C3Cr2Y2 [No. 12], -1% isotropic strain within the (001) plane by GGA-PBEsol => computed band gap 0.0 eV
orthorhombic N5Ta3, +1% isotropic strain within the (100) plane by GGA-PBEsol => computed band gap 1.2 eV
PuSi3 [No. 221] by DFT-LDA (remark: not the ground state) => computed band gap 0.0 eV
La2O7Sn2 [No. 227], uniaxially strained by -1.5% along [110] by HSE => computed band gap 4.5 eV [observed: unstrained La2O7Sn2 (pyrochlore, Fd-3m): band gap 4.5 eV]
Si6V2W [No. 21], uniaxially strained by +2% along [001] by GGA-PBEsol => computed band gap 0.0 eV
NaInCr2O8 [C2/m], on the lattice of NaGaCr2O8 by GGA-PBEsol => computed band gap 2.3 eV
MgCdCl2 [C2/m] by rVV10 => computed band gap 0.4 eV
Cs2TeO2F4 [I4/mmm], at 4 GPa by B3PW91 => computed band gap 5.6 eV
CO2 phase III by HISS => computed band gap 9.3 eV
AtBr2I [No. 36], at 4 GPa by r²SCAN+D3(BJ) => computed band gap 0.9 eV
Ga6AlN3As4 [Imm2], +2.25% shear strain between [010] and [001] by HSE => computed band gap 0.4 eV
CdSnAs2 [Cm], on the lattice of HgSnAs2 by HSEsol => computed band gap 0.0 eV [observed: unstrained CdSnAs2 (I-42d): band gap 0.26 eV]
AlCo5IrMo [No. 38], (100) biaxial strain, ε∥ = -1.5%, ε⊥ = 0 by HSEsol => computed band gap 0.0 eV
C8H4N2 [No. 14], at 4.5 GPa by SCAN0 => computed band gap 4.5 eV
Al3NiPtRh [No. 99], uniaxially strained by -1.2% along [110] by r²SCAN+rVV10 => computed band gap 0.0 eV
orthorhombic CaO3Zr by DD-r²SCANH => computed band gap 6.5 eV
CaO8SrY2 [No. 8] by SG4 => computed band gap 0.0 eV
InY2Zn [No. 44] by BEEF-vdW => computed band gap 0.0 eV
C7H3ClN2O2 [No. 2], at 4.5 GPa by evGW0@r²SCAN => computed band gap 5.3 eV
SnSeTe [C2/m], +0.5% biaxial strain in the (100) plane by HSE => computed band gap 0.0 eV
Ag2Al5Ti [No. 139], lattice parameters set to TiCo2Al5 values by HSE => computed band gap 0.0 eV
Ba2O4Si [No. 11] by GGA-PBEsol => computed band gap 4.5 eV
Al8P3Sb5 [No. 156], lattice parameters set to Ga8P3Sb5 values by HSE => computed band gap 0.7 eV
Bi4SiTe7 [No. 164], +1.5% isotropic strain within the (0001) plane by HSE => computed band gap 0.8 eV